Q: What does r²SCAN+rVV10 give for half-Heusler ZrPdSn (temperature: 300)?
A: The c-axis κ_lat at 300 K from first-principles Boltzmann transport (r²SCAN) is 15.91 W/(m·K).

Q: What does DFT-r2SCAN give for Ruddlesden-Popper distrontium titanate (temperature: 300)?
A: The c-axis κ_lat at 300 K from first-principles Boltzmann transport (r²SCAN) is 5.06 W/(m·K).
In the lab, Sr2TiO4 (I4/mmm) shows a thermal conductivity of 2.9 W/(m K) (film, 200 nm, along c, 295 K, time-domain thermoreflectance).

Task: estimate the r²SCAN+rVV10 result for Y3Cu3Sb4 [I-43d] (temperature: 300).
Answer: c-axis κ_lat at 300 K from first-principles Boltzmann transport (r²SCAN) 2.82 W/(m·K)
Experiment gives Y3Cu3Sb4 (I-43d) a thermal conductivity of 3.8 W/(m K) (300 K, less the electrons' part).

Q: What does DFT-r2SCAN give for rhombohedral BiAlO3 [R3c] (temperature: 300)?
A: The c-axis κ_lat at 300 K from first-principles Boltzmann transport (r²SCAN) is 5.12 W/(m·K).

Q: What does DFT-r2SCAN give for NaInSn2 [P2_12_12_1] (temperature: 300)?
A: The c-axis κ_lat at 300 K from first-principles Boltzmann transport (r²SCAN) is 0.78 W/(m·K).

Task: estimate the r²SCAN+rVV10 result for Cu2CdSnTe2S2 [C2] (temperature: 300).
Answer: c-axis κ_lat at 300 K from first-principles Boltzmann transport (r²SCAN) 4.08 W/(m·K)